DFT results

## alpha-TeVO4 (space group P21/c), +4.5% uniaxial strain along [100]
PET-OMat-S (machine-learned potential) results
V/N: 13.7 Å³ per atom
lab value: unstrained TeVO4 (P21/c): volume = 12.78 Å³/atom (diffraction)

## y-Y2Si2O7
r2SCAN+rVV10 results
V/N: 12.7 Å³ per atom
lab value: volume = 12.79 Å³/atom (diffraction)

## CuBiSeO (space group P4/nmm)
optB88-vdW results
V/N: 18.0 Å³ per atom

## PtTiSi (space group Pnma)
DFT (r2SCAN) results
V/N: 14.7 Å³ per atom

## CoMo2 (space group Fm-3m), pressurized to 1.5 GPa
DFT (LDA) results
V/N: 14.8 Å³ per atom

## GeSi3C3Sn (space group P3m1), under biaxial strain of +2.4% in the (11-20) plane
DFT (PBE) results
V/N: 14.8 Å³ per atom

## ordered TiTa0.5Nb0.5Co4 (space group P3m1)
PET-OMat-S (machine-learned potential) results
V/N: 12.4 Å³ per atom

## ZnHgMgTe3 (space group P3m1)
DFT (LDA) results
V/N: 30.6 Å³ per atom

## AlRuMnTa (space group F-43m)
SevenNet-0 (machine-learned potential) results
V/N: 14.2 Å³ per atom

## ordered Ge0.25Si0.75 (space group C2/m), pressurized to 1 GPa
DFT (r2SCAN) results
V/N: 20.5 Å³ per atom

## InRbCs2F6 (space group Fm-3m)
CHGNet 0.3.0 (machine-learned potential) results
V/N: 22.4 Å³ per atom

## Pt2Ni (space group Fm-3m)
DFT (LDA) results
V/N: 14.8 Å³ per atom

## Ge11C (space group P3m1), under biaxial strain of +0.8% in the (0001) plane
DFT (r2SCAN) results
V/N: 21.4 Å³ per atom

## Ga2Mg3N4 (space group C2/c)
DFT (PBE) results
V/N: 11.7 Å³ per atom

## YScIn2N4 (space group Pmmm), Pmm2 order with 62% unlike pairs
PET-OMat-S (machine-learned potential) results
V/N: 13.2 Å³ per atom

## C54 TiSi2 (space group Fddd)
DFT (LDA) results
V/N: 13.5 Å³ per atom
lab value: volume = 14.14 Å³/atom (diffraction)

## SnSi3 (space group R3m), -1.5% uniaxial strain along [0001]
DFT (PBE) results
V/N: 23.8 Å³ per atom

## PbGe9 (space group Imm2), [100] axis strained uniaxially by -3%
PET-OMAD-S (machine-learned potential) results
V/N: 24.0 Å³ per atom

## Ta2NS (space group Amm2)
PET-OMAD-S (machine-learned potential) results
V/N: 13.8 Å³ per atom

## WCu2S2Se2 (space group Fmm2), [010] axis strained uniaxially by -0.8%
PBE+D3(BJ) results
V/N: 21.6 Å³ per atom

## Li2ZnNbO4 (space group P-6m2)
DFT (PBE) results
V/N: 11.3 Å³ per atom

## Zn5MgO6 (space group Cm), under biaxial strain of +1.6% in the (001) plane
vdW-DF-cx results
V/N: 12.1 Å³ per atom

## arsenopyrite-type RuSbS
DFT (PBEsol) results
V/N: 18.1 Å³ per atom

## VTaO5 (space group Pm)
DFT (LDA) results
V/N: 11.9 Å³ per atom
lab value: VTaO5 (Pnma): volume = 16.19 Å³/atom (diffraction)